According to hybrid DFT (HSE06), TaRhNiCu (I-4m2) has a DOS near EF (about ±0.2 eV) of 0.366 states/eV per atom and a Fermi-surface average of vF of 5.954 10⁵ m/s.
According to LDA (VWN), monoclinic Cr5 Ti1 (C2/m, no. 12) (-2.4% biaxial strain parallel to (010), zero out-of-plane strain) has a DOS near EF (about ±0.2 eV) of 0.629 states/eV per atom.
At the BEEF-vdW level, D022 TaPd₃ (I4/mmm, no. 139) shows a DOS near EF (about ±0.2 eV) of 0.371 states/eV per atom, a Fermi-surface average of vF of 5.223 10⁵ m/s, a directionally averaged bare plasma frequency of 4.456 eV, a Drude ħω_p (ab-plane component) of 4.751 eV, a Drude ħω_p (c-axis component) of 3.799 eV and a mean ρ0 × λ over crystal directions of 14.87 10⁻¹⁶ Ω m².
According to DFT (LDA), tetragonal Ag1 Nb1 Pt1 Rh1 (I4̄m2, no. 119) has a DOS near EF (about ±0.2 eV) of 0.418 states/eV per atom and a Fermi-surface average of vF of 5.655 10⁵ m/s.
At the hybrid DFT (HSE06) level, delta-tungsten monocarbide shows a DOS near EF (about ±0.2 eV) of 0.089 states/eV per atom.
According to HISS+SOC, tetragonal Nb2 Pt1 (I4/mcm, no. 140) ((001)-plane biaxial strain: -0.8%) has a DOS near EF (about ±0.2 eV) of 0.552 states/eV per atom, an E(ε) − E(0) of 3.678 meV/atom and a mean in-plane stress σ∥ (positive = tensile) of -4.261 GPa.
According to vdW-DF3-opt1, HfNbW2N4 (P3m1) has a DOS near EF (about ±0.2 eV) of 0.479 states/eV per atom.
At the SOGGA level, Ta2Cr3Mn (R-3m) shows a DOS near EF (about ±0.2 eV) of 1.364 states/eV per atom.
According to BLYP, tetragonal Pd1 Ta8 (I4/mmm, no. 139) (external pressure of 3 GPa) has a DOS near EF (about ±0.2 eV) of 0.776 states/eV per atom.
According to r2SCAN-L, tetragonal Ag1 Hf2 Nb1 (P4/mmm, no. 123) has a DOS near EF (about ±0.2 eV) of 1.005 states/eV per atom and a Fermi-surface average of vF of 3.682 10⁵ m/s.
At the HISS level, tetragonal molybdenum monoboride (I4₁/amd, no. 141) shows a DOS near EF (about ±0.2 eV) of 0.267 states/eV per atom.
At the SCAN+rVV10 level, monoclinic Li1 S8 (C2, no. 5) shows a DOS near EF (about ±0.2 eV) of 0.250 states/eV per atom.
According to DFT (LDA), cubic Ga3 Mg1 (Pm3̄m, no. 221) has a DOS near EF (about ±0.2 eV) of 0.342 states/eV per atom and a Fermi-surface average of vF of 12.79 10⁵ m/s.
According to OFR2, triclinic Mo1 Ti5 (P1̄, no. 2) has a DOS near EF (about ±0.2 eV) of 1.192 states/eV per atom.
At the DFT (r2SCAN) level, ZrN (P-62m) shows a DOS near EF (about ±0.2 eV) of 0.662 states/eV per atom, a directionally averaged bare plasma frequency of 3.652 eV, a Drude ħω_p (ab-plane component) of 3.031 eV, a Drude ħω_p (c-axis component) of 4.650 eV, a mean ρ0 × λ over crystal directions of 11.99 10⁻¹⁶ Ω m² and a ρλ perpendicular to the c-axis of 17.70 10⁻¹⁶ Ω m². Experimentally, ZrN (Fm-3m) has a plasma energy of 7.66 eV (film, 295 K, Drude-Lorentz fit to published optical spectra), a plasma energy of 8.08 eV (film, Drude-Lorentz fit to a published dielectric function) and a plasma energy of 7.35 eV (film, 295 K, Drude-Lorentz fit to published optical spectra).
At the HSE12s+SOC level, tetragonal Ir1 Rh5 (P4/mmm, no. 123) shows a DOS near EF (about ±0.2 eV) of 0.833 states/eV per atom.
According to r2SCAN+rVV10, tetragonal Au2 Nb3 (I4/mmm, no. 139) (+2.4% biaxial strain parallel to (001), zero out-of-plane strain) has a DOS near EF (about ±0.2 eV) of 0.660 states/eV per atom.
According to r2SCAN+rVV10+SOC, trigonal Hf1 S3 Se1 Ta1 (P3m1, no. 156) has a DOS near EF (about ±0.2 eV) of 0.399 states/eV per atom.
At the MS-B86bl level, tetragonal Pt2 Sc1 (I4/mmm, no. 139) shows a DOS near EF (about ±0.2 eV) of 0.712 states/eV per atom and a Fermi-surface average of vF of 3.288 10⁵ m/s.
At the r2SCAN+SOC level, Rh3Cd (P63/mmc) (remark: doubtful) shows a DOS near EF (about ±0.2 eV) of 1.170 states/eV per atom.
At the WC level, tetragonal Sc2 Zn2 Zr1 (I4/mmm, no. 139) (using the Mg₂Sc₂Zr cell parameters) shows a DOS near EF (about ±0.2 eV) of 1.066 states/eV per atom.
At the DFT (PBEsol) level, Au3B2 (R-3c) shows a DOS near EF (about ±0.2 eV) of 0.260 states/eV per atom.
According to DFT (PBEsol), Sc2Cu3Zn (P-3m1) has a DOS near EF (about ±0.2 eV) of 0.612 states/eV per atom, a polycrystalline shear modulus in the Voigt-Reuss-Hill approximation of 26.76 GPa, a VRH Young's modulus of 74.01 GPa, a stiffness matrix element C11 of 139.9 GPa, a stiffness matrix element C12 of 106.6 GPa and a stiffness matrix element C13 of 68.74 GPa.
At the vdW-DF3-opt1 level, hexagonal N2 P1 Sn1 Ti4 (P6̄m2, no. 187) shows a DOS near EF (about ±0.2 eV) of 0.529 states/eV per atom.
At the DFT (PBEsol) level, Cu2Sn3 (P-3m1) shows a DOS near EF (about ±0.2 eV) of 0.397 states/eV per atom, a directionally averaged bare plasma frequency of 8.625 eV, a Drude ħω_p (ab-plane component) of 8.064 eV, a Drude ħω_p (c-axis component) of 9.650 eV, a mean ρ0 × λ over crystal directions of 8.120 10⁻¹⁶ Ω m² and a ρλ perpendicular to the c-axis of 9.185 10⁻¹⁶ Ω m².
According to r2SCAN+D3(BJ), tetragonal Hf1 Pd3 Zn2 (P4/mmm, no. 123) has a DOS near EF (about ±0.2 eV) of 0.396 states/eV per atom.
At the hybrid DFT (HSE06) level, Y2In2S (R-3m) shows a DOS near EF (about ±0.2 eV) of 0.488 states/eV per atom.
At the BEEF-vdW level, cubic Au1 Hf1 Mg1 Ru1 (F4̄3m, no. 216) (using the MgHfRuRh cell parameters) shows a DOS near EF (about ±0.2 eV) of 0.547 states/eV per atom and a Fermi-surface average of vF of 5.404 10⁵ m/s.
According to hybrid DFT (HSE06), YNbGa (P4/nmm) (on the lattice of YNbSi) has a DOS near EF (about ±0.2 eV) of 0.365 states/eV per atom.
According to DFT (r2SCAN), trigonal Cr1 Hf1 N3 W1 (P3m1, no. 156) has a DOS near EF (about ±0.2 eV) of 0.428 states/eV per atom.
According to DFT (r2SCAN), cubic Au1 Cu1 Y2 (Fm3̄m, no. 225) has a DOS near EF (about ±0.2 eV) of 0.539 states/eV per atom, a Fermi-surface average of vF of 5.138 10⁵ m/s, a directionally averaged bare plasma frequency of 4.468 eV and a mean ρ0 × λ over crystal directions of 14.74 10⁻¹⁶ Ω m².
According to PBEsol+SOC, tetragonal Ag1 Ni5 (P4/mmm, no. 123) (using the Ni₅Cu cell parameters) has a DOS near EF (about ±0.2 eV) of 1.417 states/eV per atom, a maximum local spin moment of 0.622 Bohr magnetons and a highest atom-resolved orbital moment mL in absolute value of 0.047 Bohr magnetons.